Pd3PtGe2Si2 in Pm, +1% uniaxial strain along [100], other dimensions held
functional: PBEsol
DOS within ~0.2 eV of E_F: 0.261 states/eV per atom
energy relative to the unstrained structure: 0.872 meV/atom
uniaxial normal stress (compression negative): 2.042 GPa

GeSiO4 in P2
functional: SevenNet-0+D3(BJ) (machine-learned potential)
atomic volume: 13.2 Å³ per atom

Pb3ZnSSe3 in R3m
functional: rev-vdW-DF2
theoretical band gap E_g: 0.76 eV

Al3Ti2N3O4 in I-4m2
functional: SevenNet-l3i5 (machine-learned potential)
min. optical phonon freq. at Γ (imag. as negative): -311.6 cm⁻¹

TiSiO4 in I-4, fixed GeSiO4 cell
functional: PBE
min. optical phonon freq. at Γ (imag. as negative): 122.5 cm⁻¹

PtPdSi2 in P21/m, +2.4% uniaxial strain along [001], other dimensions held
functional: PBEsol
DOS within ~0.2 eV of E_F: 0.274 states/eV per atom
energy relative to the unstrained structure: 6.947 meV/atom
uniaxial normal stress (compression negative): 6.109 GPa

yttrium gallium nitride YGaN2 in R-3m
functional: PBE
m_h* (harmonic average over directions): 0.668 m_e

CuInO2 in P3m1, +3% uniaxial strain along [0001]
functional: PBEsol
atomic volume: 13.8 Å³ per atom
experiment: unstrained CuInO2 (R-3m): volume = 13.60 Å³/atom (diffraction)

Rb2TeO3 in C2/m
functional: PBEsol
a: 11.62 Å
cell parameter along the b axis: 6.441 Å
unit-cell parameter c: 7.454 Å
volumetric mass density: 4.149 g cm⁻³
average nearest-neighbor distance ⟨d_NN⟩: 2.208 Å
β (conventional cell): 96.23 °

Au-Ag-Sn compound Au3Ag3Sn2 in Pmm2, external pressure of 5 GPa
functional: LDA
DOS within ~0.2 eV of E_F: 0.304 states/eV per atom

InTeI, two-dimensional (2D) nanosheet, uniaxial ε = +3% along the shortest lattice translation
functional: PW91
electron affinity: 4.45 eV

rock salt ZnO, +1% biaxial strain parallel to (001)
functional: PBEsol
volumetric mass density: 6.865 g cm⁻³
average nearest-neighbor distance ⟨d_NN⟩: 2.113 Å
minimum distance from O to its nearest neighbors: 2.113 Å
d_max from O to its first coordination shell: 2.158 Å
perpendicular strain ε_⊥ along the (001) normal: -1.148 %
experiment: unstrained ZnO (rock salt, Fm-3m): density = 6.91 g/cm³